Calculated properties

crystal & space group & system & functional & remark & result & experiment \\
\hline
Ga2TeSe & R3m & -3.6% biaxial strain in the (0001) plane, other dimensions held & rev-vdW-DF2 & - & energy relative to the unstrained cell 24.60 meV/atom; mean in-plane stress, positive in tension -4.162 GPa & - \\
ThCdSe$_3$ & Cmcm & - & HSE06 hybrid DFT & - & calculated band gap 1.73 eV & - \\
GeSi$_2$O$_6$ & C2 & ε_[100] = +2%, uniaxial & rigid-ion Morse (force field) & without LO-TO splitting & highest zone-center phonon frequency 1046 cm-1 & - \\
Ga3AlN4 & Pm & -3% biaxial strain in the (001) plane, other dimensions held & DFT (PBE) & - & calculated band gap 2.58 eV & Ga3AlN4 (alloy, P63mc): band gap = 3.95 eV (film, 106 nm, 300 K, spectroscopic ellipsometry) \\